When 3R beta-CuSCN(11$\bar{2}$0) is calculated with r2SCAN meta-GGA, the ionization potential (IP) is 5.05 eV. When CuSCN (3-layer polytype, R3m) is measured, the ionisation energy is 5.72 eV (film, nanostructure, synchrotron photoemission).
When AuO(100) (space group C2/m) is calculated with r2SCAN+rVV10, the ionization potential (IP) is 5.48 eV.
When the (010) surface of Sc2Se2S (space group C2/m) is calculated with r2SCAN meta-GGA, the ionization potential (IP) is 5.59 eV.
When ScAlCO(01$\bar{1}$2) (space group R$\bar{3}$m) is calculated with r2SCAN meta-GGA, the ionization potential (IP) is 3.59 eV.
We ran r2SCAN meta-GGA on the (112) surface of RbSnTe2 (space group I4/mcm) and found that its ionization potential (IP) is 4.06 eV.
We ran r2SCAN+rVV10 on the (010) surface of LiBiO2 (space group Ibam) and found that its ionization potential (IP) is 5.12 eV.
When the (110) surface of MgGa2SiN4 (space group Pmn21) is calculated with r2SCAN meta-GGA, the ionization potential (IP) is 5.16 eV.
When the (110) surface of CuBS2 (space group I-42d) is calculated with r2SCAN+rVV10, the ionization potential (IP) is 5.57 eV.
When wolframite-type MgWO$_{4}$(010) (space group P2/c) is calculated with r2SCAN+U, the ionization potential (IP) is 7.31 eV.
We ran DFT (PBEsol) on the (001) surface of Cu2MgSiTe4 (space group I-42m) and found that its ionization potential (IP) is 4.75 eV.
When m-Ag$_{2}$Mo$_{2}$O$_{7}$(10$\bar{2}$) is calculated with r2SCAN meta-GGA, the ionization potential (IP) is 7.12 eV.
We ran r2SCAN+rVV10 on CaCd$_{4}$Te$_{5}$(11$\bar{2}$0) (space group P3m1) and found that its ionization potential (IP) is 5.47 eV.
We ran r2SCAN meta-GGA on Ba$_{2}$CdAs$_{2}$(130) (space group Cmc2$_{1}$) and found that its ionization potential (IP) is 3.24 eV.
When Li$_{2}$BaSb$_{2}$(112) (space group I4/mmm) is calculated with r2SCAN+rVV10, the ionization potential (IP) is 3.91 eV.
When Mg$_{2}$CdZnS$_{4}$(102) (space group I$\bar{4}$2m) is calculated with r2SCAN meta-GGA, the ionization potential (IP) is 6.54 eV.
When the (001) surface of SbAsS3 (space group Pnma) is calculated with r2SCAN+D4, the ionization potential (IP) is 5.70 eV.
We ran r2SCAN meta-GGA on GeSiS$_{4}$(100) (space group P2$_{1}$/c) and found that its ionization potential (IP) is 6.67 eV.
We ran r2SCAN+rVV10 on the (100) surface of CuAl5O8 (space group F-43m) and found that its ionization potential (IP) is 3.09 eV.
We ran r2SCAN+rVV10 on CuGa$_{2}$AsTe$_{2}$(001) (space group I$\bar{4}$m2) and found that its ionization potential (IP) is 4.68 eV.
When the (101) surface of Sr-åkermanite (Sr$_{2}$MgSi$_{2}$O$_{7}$) (space group P$\bar{4}$2$_{1}$m) is calculated with r2SCAN meta-GGA, the ionization potential (IP) is 5.44 eV.
We ran r2SCAN meta-GGA on orthorhombic LaScO$_{3}$(100) and found that its ionization potential (IP) is 5.81 eV.
When the (0001) surface of Sr4Ta2O9 (space group P-3c1) is calculated with r2SCAN meta-GGA, the ionization potential (IP) is 2.72 eV.
We ran r2SCAN+rVV10 on ZnGa$_{2}$S$_{4}$(101) (space group P$\bar{4}$2m) and found that its ionization potential (IP) is 6.46 eV.
When Al$_{5}$As$_{3}$Se$_{3}$(010) (space group Cm) is calculated with r2SCAN meta-GGA, the ionization potential (IP) is 5.89 eV.